CaY₂Br₆ (C2/m, #12) | rev-vdW-DF2 | cell volume per atom: 30.8 A^3/atom
Ti2OTe2 (I4/mmm) | r²SCAN+D4 (remark: the magnetic order is undecided) | modulus of the electron spin polarization P(EF): 41 %
arsenic(III) iodide (C2/c, #15) | r²SCAN+D4 | volumetric mass density: 4.74 g cm⁻³ | energy above the convex hull of competing phases: 5 meV per atom; vs measured: AsI3 (hexagonal, R-3): density = 4.73 g/cm³ (298 K)
Ca2CoFeO5 (Pmc21) | DFT (r2SCAN) | maximum local moment m_max: 3.52 μB | saturation magnetization: 0.00 T | energetic preference for ferromagnetism over the lowest-lying alternative ordering: -175 meV per magnetic atom
potassium uranate (I4/mmm, #139) | DFT-PBE | net magnetization: 0.00 μB per atom
lithium triborate (C2, #5) | DFT (r2SCAN) | cell volume per atom: 7.3 A^3/atom; vs measured: LiB3O5 (Pna21): volume = 9.06 Å³/atom (298 K, diffraction)
KBaSb (P6₃/mmc, #194) | hybrid DFT (HSE06) | theoretical Eg^dir: 1.02 eV
manganolangbeinite (K₂Mn₂(SO₄)₃) | r²SCAN+U+rVV10 | theoretical Eg^dir: 4.81 eV
LaTeI (Pmmn) | r²SCAN+D4 | net magnetization: 0.00 μB per atom
Th₂GeO₂ (P3̄m1, #164) | DFT (r2SCAN) | net magnetization: 0.00 μB per atom
AgCuB₂S₄ (I4̄, #82) | r²SCAN, on the structure from r²SCANh, of the electrons alone, at long wavelengths | index of refraction computed with r²SCAN: 2.729 | r2SCAN birefringence: 0.101
lithium cuprate (Immm, #71) | r²SCAN+rVV10 | E_f: -1.58 eV/atom; vs measured: formation enthalpy = -778.2 kJ/mol (powder, 298 K, oxide melt drop solution calorimetry)
NaCuF₄ (P3̄, #147) | DFT (r2SCAN) | theoretical Eg^dir: 1.17 eV
UNi₄C₂ (P2₁/c, #14) | DFT (r2SCAN) | volumetric mass density: 11.15 g cm⁻³ | energy above the convex hull of competing phases: 197 meV per atom | energy of cohesion: 5.59 eV/atom | DOS(EF): 0.67 per eV per atom
CsKPt₂Te₄ (Cm, #8) | DFT-PBE | E_f: -0.61 eV/atom
Lu2MnO2I4 (P-4m2) | DFT (r2SCAN) | r²SCAN-calculated μ_0M_s: 0.00 T
wurtzite boron nitride | DFT-PBE | volumetric mass density: 3.45 g cm⁻³ | energy above the convex hull of competing phases: 94 meV per atom | energy of cohesion: 6.92 eV/atom; vs measured: density = 3.48 g/cm³ (wurtzite, 300 K); BN (phase not stated): cohesive energy = 1286.9 kJ/mol (atomization enthalpy at 298 K)
Li₃Sc₄Pd₃ (P4/mmm, #123) | DFT-PBE | E_f: -0.50 eV/atom
GdMg2Ag (Fm-3m) | DFT (r2SCAN) | cell volume per atom: 22.0 A^3/atom
D03 Fe₃Ga (Fm3̄m, #225) | DFT-PBE | E_f: -0.09 eV/atom
NaSbSe2 (Pc) | r²SCANh | theoretical band gap: 1.27 eV; vs measured: NaSbSe2 (Fm-3m): band gap = 1.3 eV (298 K, approximate)
Mg2AlSi2N5 (Cc) | DFT (r2SCAN) | cell volume per atom: 10.5 A^3/atom
C15 HfCo₂ (Fd3̄m, #227) | DFT (r2SCAN) | net magnetization: 0.68 μB per atom
RbSnAs (P63mc) | hybrid DFT (HSE06) | theoretical band gap: 0.69 eV